Calculated properties

[PBE] WVN2 in P6_3/mmc, No. 194, +1.2% uniaxial strain along [11-20]: unit cell dimension a = 2.802 Å, lattice constant c = 11.12 Å, calculated density = 11.46 g cm⁻³, avg. NN distance r_NN = 2.103 Å, shortest center-to-vertex distance in the N coordination polyhedron = 2.073 Å, maximum first-shell bond length around nitrogen = 2.197 Å
[PBEsol] sodium arsenide in Fm-3m, No. 225: unit cell dimension a = 7.091 Å, calculated density = 2.680 g cm⁻³, avg. NN distance r_NN = 3.071 Å; vs measured: Na3As (P63/mmc): density = 2.37 g/cm³ (X-ray density)
[PBEsol] VSn2 in Fddd, No. 70: unit cell dimension a = 5.445 Å, lattice parameter b = 9.354 Å, lattice constant c = 18.51 Å, calculated density = 8.126 g cm⁻³, avg. NN distance r_NN = 2.755 Å, shortest center-to-vertex distance in the Sn coordination polyhedron = 2.759 Å; vs measured: a = 5.485, b = 9.488, c = 18.667 Å (diffraction, on the paper's own axes)
[PBEsol] KGaOSe in Pmm2, No. 25: unit cell dimension a = 3.319 Å, lattice parameter b = 3.941 Å, lattice constant c = 6.726 Å, calculated density = 3.846 g cm⁻³, avg. NN distance r_NN = 2.213 Å
[PBE] MgZnO2 in R-3m, No. 166: unit cell dimension a = 3.042 Å, lattice constant c = 14.81 Å, calculated density = 5.108 g cm⁻³, avg. NN distance r_NN = 2.135 Å
[PBE] Sn4Ge9Si3 in Cm: unit cell dimension a = 28.35 Å, lattice parameter b = 4.178 Å, lattice constant c = 7.255 Å, calculated density = 4.845 g cm⁻³, avg. NN distance r_NN = 2.513 Å, angle between the a and c axes of the conventional cell = 104.7 degrees
[PBE] lithium tantalate in Cmcm, No. 63: unit cell dimension a = 6.670 Å, lattice parameter b = 7.614 Å, lattice constant c = 5.680 Å, calculated density = 5.431 g cm⁻³, avg. NN distance r_NN = 1.918 Å; vs measured: LiTaO3 (trigonal (3m), R3c): density = 7.46 g/cm³ (single crystal)
[PBE] Ti4H5 in P-42m, No. 111, +1.5% biaxial strain in the (001) plane: unit cell dimension a = 4.304 Å, lattice constant c = 4.472 Å, calculated density = 3.939 g cm⁻³, avg. NN distance r_NN = 1.889 Å, shortest center-to-vertex distance in the Ti coordination polyhedron = 1.879 Å, maximum first-shell bond length around titanium = 1.932 Å
[PBEsol] TaVS5 in I4mm, No. 107, at 6 GPa: unit cell dimension a = 6.307 Å, lattice constant c = 9.362 Å, calculated density = 3.497 g cm⁻³, avg. NN distance r_NN = 2.146 Å, shortest center-to-vertex distance in the V coordination polyhedron = 2.054 Å, maximum first-shell bond length around vanadium = 2.184 Å
[PBE] LaPdGa2 in Cmmm, -2% uniaxial strain along [001]: unit cell dimension a = 4.360 Å, lattice parameter b = 18.59 Å, lattice constant c = 4.249 Å, calculated density = 7.422 g cm⁻³, avg. NN distance r_NN = 2.732 Å, shortest center-to-vertex distance in the Ga coordination polyhedron = 2.528 Å
[PBEsol] SnGe2Si3N8 in C2, -1% biaxial strain in the (001) plane: unit cell dimension a = 9.385 Å, lattice parameter b = 6.732 Å, lattice constant c = 6.617 Å, calculated density = 5.030 g cm⁻³, avg. NN distance r_NN = 1.765 Å, shortest center-to-vertex distance in the Sn coordination polyhedron = 1.971 Å
[PBE+D3(BJ)] SnReS3Se in P3m1, +0.75% biaxial strain in the (0001) plane: unit cell dimension a = 3.471 Å, lattice constant c = 23.56 Å, calculated density = 6.485 g cm⁻³, avg. NN distance r_NN = 2.526 Å, shortest center-to-vertex distance in the S coordination polyhedron = 2.423 Å, maximum first-shell bond length around sulfur = 2.595 Å
[r2SCAN] zinc orthostannate in Pbam, No. 55, +0.5% biaxial strain in the (001) plane: unit cell dimension a = 5.224 Å, lattice parameter b = 9.639 Å, lattice constant c = 3.245 Å, calculated density = 6.370 g cm⁻³, avg. NN distance r_NN = 1.960 Å, shortest center-to-vertex distance in the O coordination polyhedron = 1.935 Å; vs measured: unstrained Zn2SnO4 (spinel, Fd-3m): density = 6.393 g/cm³ (X-ray density)
[PBEsol] TaWCo6 in P-6m2, -2.4% biaxial strain in the (11-20) plane: unit cell dimension a = 5.002 Å, lattice constant c = 3.967 Å, calculated density = 13.58 g cm⁻³, avg. NN distance r_NN = 2.423 Å, shortest center-to-vertex distance in the Ta coordination polyhedron = 2.497 Å, maximum first-shell bond length around tantalum = 2.587 Å
[PBE] NbW6 in Fmmm, No. 69, +0.5% uniaxial strain along [001]: unit cell dimension a = 3.194 Å, lattice parameter b = 4.516 Å, lattice constant c = 31.87 Å, calculated density = 17.28 g cm⁻³, avg. NN distance r_NN = 2.757 Å, shortest center-to-vertex distance in the W coordination polyhedron = 2.754 Å
[r2SCAN] HgBe3S2Se2 in Pmm2, No. 25: unit cell dimension a = 3.651 Å, lattice parameter b = 3.685 Å, lattice constant c = 10.91 Å, calculated density = 5.085 g cm⁻³, avg. NN distance r_NN = 2.223 Å, shortest center-to-vertex distance in the Be coordination polyhedron = 2.136 Å